Calculated properties

Q: What does DFT (PBEsol) give for TiCu2Al (P2/m) (on the lattice of NiCu2Al) (remark: doubtful)?
A: The mean magnitude of the group velocity on the Fermi surface is 2.728 10⁵ m/s.

Q: What does DFT (r2SCAN) give for B2 TiOs (Pm-3m) (on the lattice of TiMo) (remark: doubtful)?
A: The mean magnitude of the group velocity on the Fermi surface is 5.698 10⁵ m/s.

Q: What does DFT-LDA give for hcp Sc (P6$_{3}$/mmc)?
A: The mean magnitude of the group velocity on the Fermi surface is 2.466 10⁵ m/s.

Q: What does MS2 give for 4H-Ag (P63/mmc) (started as P63/mmc) (remark: doubtful)?
A: The mean magnitude of the group velocity on the Fermi surface is 13.53 10⁵ m/s.

Task: estimate the DFT (PBE) result for L12 In$_{3}$Y (-4.5% biaxial strain in the (001) plane) (remark: doubtful).
Answer: mean magnitude of the group velocity on the Fermi surface 6.357 10⁵ m/s

Q: What does DFT (r2SCAN) give for cubic ReO$_{3}$ (+2.4% biaxial strain in the (001) plane)?
A: The mean magnitude of the group velocity on the Fermi surface is 8.492 10⁵ m/s, the direction-averaged Drude plasma frequency is 5.634 eV, the ab-plane unscreened plasma frequency is 5.568 eV, the Drude ħω_p (c-axis component) is 5.764 eV, the ρ$_{0λ}$ averaged over transport directions is 13.42 10⁻¹⁶ Ω m² and the ab-plane ρ × λ is 13.47 10⁻¹⁶ Ω m².
In the lab, ReO3 (Pm-3m) shows a plasma energy of 5.5 eV (by Drude analysis of optical data, on a bulk sample). In the lab, unstrained ReO3 (Pm-3m) shows a plasma energy of 5.5 eV.

Q: What does BLYP give for SnAg (P$\bar{3}$m1) (remark: doubtful)?
A: The mean magnitude of the group velocity on the Fermi surface is 9.558 10⁵ m/s.

Task: estimate the DFT (PBEsol) result for CsCl-type PdMg (Pm$\bar{3}$m) (-1% biaxial strain in the (001) plane) (remark: doubtful).
Answer: mean magnitude of the group velocity on the Fermi surface 6.236 10⁵ m/s and strain-induced change in total energy -2.140 meV atom⁻¹

Q: What does PBEsol+SOC give for Al$_{3}$Ti (P4/mmm) (remark: doubtful)?
A: The mean magnitude of the group velocity on the Fermi surface is 3.751 10⁵ m/s.

Q: What does DFT (r2SCAN) give for TiTaCu2 (P-6m2) (remark: doubtful)?
A: The mean magnitude of the group velocity on the Fermi surface is 2.630 10⁵ m/s.

Q: What does PW91 give for α-Hf (remark: doubtful)?
A: The mean magnitude of the group velocity on the Fermi surface is 3.565 10⁵ m/s.

Q: What does DFT (PBEsol) give for β-LiAl (Fd-3m) (at 15 GPa)?
A: The mean magnitude of the group velocity on the Fermi surface is 5.125 10⁵ m/s, the direction-averaged Drude plasma frequency is 2.930 eV and the ρ$_{0λ}$ averaged over transport directions is 31.06 10⁻¹⁶ Ω m².

Q: What does AM05 give for B2 AlIr (at 2 GPa)?
A: The mean magnitude of the group velocity on the Fermi surface is 4.031 10⁵ m/s, the direction-averaged Drude plasma frequency is 4.353 eV and the ρ$_{0λ}$ averaged over transport directions is 23.37 10⁻¹⁶ Ω m².

Task: estimate the DFT (PBEsol) result for TiAgGa2 (P3m1) (remark: doubtful).
Answer: mean magnitude of the group velocity on the Fermi surface 2.524 10⁵ m/s

Task: estimate the DFT (PBE) result for B2 PdCu (Pm-3m).
Answer: mean magnitude of the group velocity on the Fermi surface 3.813 10⁵ m/s, direction-averaged Drude plasma frequency 5.693 eV and ρ$_{0λ}$ averaged over transport directions 9.698 10⁻¹⁶ Ω m²

Q: What does WC give for breithauptite (NiSb) (P63/mmc) (at 15 GPa) (remark: doubtful)?
A: The mean magnitude of the group velocity on the Fermi surface is 6.864 10⁵ m/s.

Task: estimate the DFT (PBEsol) result for AgLi (Pm$\bar{3}$m) (on the lattice of ScAg) (remark: doubtful).
Answer: mean magnitude of the group velocity on the Fermi surface 9.003 10⁵ m/s

Task: estimate the DFT (PBEsol) result for L12 Ni$_{3}$Si (-0.8% uniaxial strain along [111]).
Answer: mean magnitude of the group velocity on the Fermi surface 1.668 10⁵ m/s, direction-averaged Drude plasma frequency 1.841 eV, ab-plane unscreened plasma frequency 1.836 eV, Drude ħω_p (c-axis component) 1.851 eV, ρ$_{0λ}$ averaged over transport directions 24.44 10⁻¹⁶ Ω m² and ab-plane ρ × λ 24.73 10⁻¹⁶ Ω m²

Task: estimate the DFT (PBE) result for CuAlTi$_{2}$ (P4mm) (on the lattice of Ti2RuCu).
Answer: mean magnitude of the group velocity on the Fermi surface 2.523 10⁵ m/s

Q: What does DFT (r2SCAN) give for L12 InAg$_{3}$ (-0.5% biaxial strain in the (001) plane)?
A: The mean magnitude of the group velocity on the Fermi surface is 12.56 10⁵ m/s, the direction-averaged Drude plasma frequency is 8.552 eV, the ab-plane unscreened plasma frequency is 8.567 eV, the Drude ħω_p (c-axis component) is 8.523 eV, the ρ$_{0λ}$ averaged over transport directions is 9.193 10⁻¹⁶ Ω m² and the ab-plane ρ × λ is 9.115 10⁻¹⁶ Ω m².

Q: What does LDA+SOC give for hexagonal close-packed Re (+3% biaxial strain in the (10-10) plane) (remark: doubtful)?
A: The mean magnitude of the group velocity on the Fermi surface is 4.725 10⁵ m/s.

Task: estimate the DFT (PBE) result for L12 Ni$_{3}$Ge (Pm$\bar{3}$m) (+2.4% uniaxial strain along [111]).
Answer: mean magnitude of the group velocity on the Fermi surface 1.580 10⁵ m/s, strain-induced change in total energy 5.064 meV atom⁻¹ and uniaxial tensile stress (negative in compression) 5.925 GPa

Q: What does SCAN give for Al$_{2}$Zr (P6/mmm)?
A: The mean magnitude of the group velocity on the Fermi surface is 6.660 10⁵ m/s.

Task: estimate the vdW-DF-cx result for SnIn$_{2}$Au (P$\bar{6}$m2) (on the lattice of AuAg2Sn) (remark: doubtful).
Answer: mean magnitude of the group velocity on the Fermi surface 10.83 10⁵ m/s